Simulation summary

r2SCAN meta-GGA run on Ag2In3Pb (Fmm2, No. 42) finished: volume = 23.5 Å³ per atom
r2SCAN meta-GGA run on molybdenum(IV) oxide (I4/m, No. 87) finished: volume = 12.0 Å³ per atom [experiment: MoO2 (P21/c): volume = 10.83 Å³/atom (diffraction)]
r2SCAN meta-GGA run on λ-tantalum(V) oxide finished: volume = 12.3 Å³ per atom [experiment: Ta2O5 (Pmmm): volume = 12.73 Å³/atom (diffraction)]
r2SCAN meta-GGA run on AsGeNa (P6_3mc, No. 186) finished: volume = 23.4 Å³ per atom
HSE06 hybrid DFT run on SrCdSnO4 (P2/m) finished: volume = 13.7 Å³ per atom
r2SCAN meta-GGA run on Fe4ScSi2 (Pnnm, No. 58), without spin polarization finished: volume = 12.2 Å³ per atom
r2SCAN meta-GGA run on C11KN11Pt5 (C2, No. 5) finished: volume = 18.4 Å³ per atom
r2SCAN+rVV10 run on CdInPSe4 (I-4, No. 82) finished: volume = 26.4 Å³ per atom
r2SCAN meta-GGA run on Ba2O6SnTi (Fm-3m, No. 225) finished: volume = 13.4 Å³ per atom
r2SCAN meta-GGA run on Ge2NbZr2 (P4/mbm, No. 127) finished: volume = 18.5 Å³ per atom
DFT (PBE) run on Br3GeTl (R-3, No. 148) finished: volume = 40.7 Å³ per atom
r2SCAN meta-GGA run on MgZr2S3 (P-3m1) finished: volume = 18.2 Å³ per atom